First-principles data

1. LiSr2AgO4 [P4/mmm]: GGA-PBEsol mean atomic volume 13.6 A^3/atom
2. rhombohedral Mo3NbSc2 [No. 166]: PET-MAD-S 1.6 (machine-learned potential) mean atomic volume 18.6 A^3/atom
3. hexagonal CrN4TiW2 [No. 187]: GGA-PBEsol mean atomic volume 9.5 A^3/atom
4. Rb2AgHoF6 [I4/m]: SevenNet-0 (machine-learned potential) mean atomic volume 19.4 A^3/atom
5. W3MoSi8 [Cmmm]: GGA-PBEsol mean atomic volume 13.4 A^3/atom
6. hexagonal GeNi3SiTi [No. 187], at 2 GPa: vdW-DF2 mean atomic volume 13.6 A^3/atom
7. hexagonal AgCaGe [No. 194]: DFT-LDA mean atomic volume 20.1 A^3/atom
8. Ba2MnIn2O6 [R-3m]: GGA-PBEsol mean atomic volume 16.4 A^3/atom
9. Hf7AlC2N2 [Pmm2], -1.5% biaxial strain in the (001) plane: r2SCAN meta-GGA mean atomic volume 14.9 A^3/atom
10. Hf4InGa [Cmmm], +2.4% uniaxial strain along [010]: r2SCAN meta-GGA mean atomic volume 20.8 A^3/atom
11. tetragonal Ag2Pd5Se [No. 107]: optB86b-vdW mean atomic volume 16.1 A^3/atom
12. orthorhombic Co4NiPt [No. 25]: SevenNet-0 (machine-learned potential) mean atomic volume 11.7 A^3/atom
13. trigonal AlB2N2P [No. 156], at 2 GPa: HSE06 hybrid DFT mean atomic volume 9.3 A^3/atom
14. orthorhombic CoTa3W2 [No. 65]: EAM (force field) mean atomic volume 16.1 A^3/atom
15. tetragonal AuLa2Ni4Si3 [No. 115]: r2SCAN meta-GGA mean atomic volume 16.7 A^3/atom
16. Y2Sn3Si2 [C2/m]: r2SCAN meta-GGA mean atomic volume 23.5 A^3/atom
17. monoclinic MgTe3Zn2 [No. 8]: r2SCAN meta-GGA mean atomic volume 30.2 A^3/atom
18. cubic AlCo7 [No. 225]: r2SCAN meta-GGA mean atomic volume 11.1 A^3/atom
19. tetragonal CaIn2Te4 [No. 97], -4.5% biaxial strain in the (001) plane: GGA-PBEsol mean atomic volume 30.2 A^3/atom
20. Rh3Tl4 [R-3m]: mBEEF mean atomic volume 19.5 A^3/atom
21. monoclinic Ag2CO3, +2% uniaxial strain along [001]: r2SCAN meta-GGA mean atomic volume 12.6 A^3/atom [experiment: unstrained Ag2CO3 (P21/m): volume = 12.57 Å³/atom (diffraction)]
22. monoclinic Ag2AsMn2S6 [No. 15]: GGA-PBEsol mean atomic volume 18.1 A^3/atom
23. tetragonal CuMgSe4Zn2 [No. 121]: DFT-LDA mean atomic volume 22.1 A^3/atom
24. Ga3AlNSb3 [R3m]: GGA-PBEsol mean atomic volume 24.4 A^3/atom